DFT results

GFN1-xTB (tight binding) run on Mo6SbSe8 in R-3 (remark: without LO-TO splitting) finished: ω_max(Γ) = 289 cm^-1
r²SCAN+D3(BJ) run on MoSSe in P3m1 finished: theoretical density = 5.993 g/cm3, average nearest-neighbor distance = 2.445 angstrom, length of lattice vector a = 3.234 angstrom, length of lattice vector c = 25.32 angstrom; vs experiment: MoSSe (P3m1): a = 3.25 Å (film, 1 layer, 13 K, STM height profile)
DFT-PBEsol run on TiMoS3Te in P3m1 finished: magnetization M = 0.05 Bohr magnetons per atom
MACE-MPA-0 (machine-learned potential) run on orthorhombic Zr2NbN3 in Immm, No. 71 finished: mean atomic volume = 11.8 A^3/atom
DFT-PBEsol run on trigonal ordered In0.5Sc0.5N in P3m1, No. 156, +1% [1-100] uniaxial strain finished: length of lattice vector a = 3.560 angstrom, length of lattice vector c = 5.435 angstrom, theoretical density = 5.264 g/cm3, average nearest-neighbor distance = 2.112 angstrom, shortest N–neighbor distance in the first coordination shell = 2.094 angstrom, maximum first-shell bond length around nitrogen = 2.180 angstrom
LAK run on orthorhombic ordered W0.5Mo0.5N in Pmm2, No. 25, -1.5% [100] uniaxial strain finished: computed bandgap energy = 0.00 eV
DFT-PBE run on tetragonal Ba2ZrTiO6 in P4/mmm, No. 123 finished: bulk modulus = 155 GPa
MACE-MPA-0 (machine-learned potential) run on orthorhombic VW3Ge4Si4 in Imm2, No. 44 finished: lowest optical-branch frequency at the BZ center (negative for an imaginary mode) = 121.4 cm^-1
DFT-PBE run on trigonal Ti4Al2CN in P-3m1, No. 164 finished: length of lattice vector a = 3.036 angstrom, length of lattice vector c = 13.68 angstrom, theoretical density = 4.131 g/cm3, average nearest-neighbor distance = 2.286 angstrom, shortest C–neighbor distance in the first coordination shell = 2.102 angstrom, maximum first-shell bond length around carbon = 2.102 angstrom; vs experiment: Ti2AlC0.5N0.5 (alloy, 211 MAX phase, P63/mmc): density = 4.2 g/cm³
DFT-PBE run on tetragonal ordered TiGa0.5Al0.5 in P4/mmm, No. 123, +0.75% (001) biaxial strain finished: length of lattice vector a = 2.847 angstrom, length of lattice vector c = 7.966 angstrom, theoretical density = 4.948 g/cm3, average nearest-neighbor distance = 2.819 angstrom, shortest Ti–neighbor distance in the first coordination shell = 2.810 angstrom, maximum first-shell bond length around titanium = 2.854 angstrom
RPBE+D3 run on GaSb finished: empirically estimated Vickers hardness = 4.464 GPa, polycrystalline P-wave velocity = 4.022 km/s, aggregate shear-wave velocity VS = 2.344 km/s, Debye temperature from elastic constants = 250.4 K; vs experiment: microindentation hardness = 4.48 GPa, longitudinal speed of sound = 4.3 km/s, transverse speed of sound = 2.52 km/s, Debye temperature = 274 K (zincblende, 200 K, calorimetric)
DFT-PBEsol run on orthorhombic Ru2IrNi in Pmm2, No. 25, +1% [100] uniaxial strain finished: maximum first-shell bond length around iridium = 2.711 angstrom, ⟨ε⊥⟩ = -0.270 %
DFT (LDA) run on ordered W0.25Mo0.75O3, sheet, isotropic in-plane strain of -1% finished: harmonic mean of the directional hole effective masses = 1.175 m0
DFT-PBEsol run on NbSeF2 in P4/mmm finished: theoretical density = 4.305 g/cm3, average nearest-neighbor distance = 2.136 angstrom, length of lattice vector a = 4.051 angstrom, length of lattice vector c = 4.934 angstrom, mean distance d_avg of the 2 nearest atoms from the Se site = 2.467 angstrom
DFT-PBE run on scheelite-type KRuO4, +3% (110) biaxial strain finished: max. atomic spin moment ms = 0.467 Bohr magnetons; vs experiment: unstrained KRuO4 (I41/a): ordered moment = 0.57 μB (for Ru, 3.5 K, neutron powder diffraction)
DFT-PBEsol run on trigonal ordered In0.5Ga0.5N in P3m1, No. 156, +2.4% (0001) biaxial strain (remark: doubtful: the gap is so narrow that the bands may be inverted) finished: harmonic mean of the directional hole effective masses = 0.118 m0
LDA (VWN) run on MoReTe4 in P-6m2 finished: density of electronic states g(E) within roughly 0.2 eV on either side of the Fermi level = 0.641 states/eV per atom, max. atomic spin moment ms = 0.000 Bohr magnetons
DFT-PBE run on orthorhombic AgCuNiSn in Pmm2, No. 25 finished: mean atomic volume = 15.9 A^3/atom
DFT-HSE06 run on orthorhombic ordered GeTe0.5Se0.5 in Pmc21, No. 26, +1.2% (001) biaxial strain finished: computed bandgap energy = 1.05 eV
DFT-PBE run on InGaAl2N4 in P-42m finished: lowest optical-branch frequency at the BZ center (negative for an imaginary mode) = 152.1 cm^-1, direction-averaged optical dielectric constant = 5.757
DFT-PBE run on hexagonal WS3 in P6/mmm, No. 191 finished: density of electronic states g(E) within roughly 0.4 eV on either side of the Fermi level = 0.554 states/eV per atom
DFT-PBE run on L12 Ni3Si, keeping the Ni3Ge lattice finished: magnetization M = 0.00 Bohr magnetons per atom
DFT-r2SCAN run on cubic Rb3Bi, -0.75% [111] uniaxial strain finished: length of lattice vector a = 8.983 angstrom, theoretical density = 4.264 g/cm3, average nearest-neighbor distance = 3.867 angstrom, shortest Bi–neighbor distance in the first coordination shell = 3.866 angstrom, maximum first-shell bond length around bismuth = 3.898 angstrom, ⟨ε⊥⟩ = 0.087 %; vs experiment: unstrained Rb3Bi (BiF3 type, Fm-3m): a = 8.98 Å (high-temperature phase, above 503 K); unstrained Rb3Bi (cubic, Fm-3m): density = 4.27 g/cm³ (X-ray density)
DFT-r2SCAN run on Ga2Al2SiO8 in Cm, -0.75% biaxial strain in the (001) plane finished: length of lattice vector a = 11.97 angstrom, lattice parameter b = 2.879 angstrom, length of lattice vector c = 9.203 angstrom, theoretical density = 4.505 g/cm3, average nearest-neighbor distance = 1.789 angstrom, shortest Ga–neighbor distance in the first coordination shell = 1.802 angstrom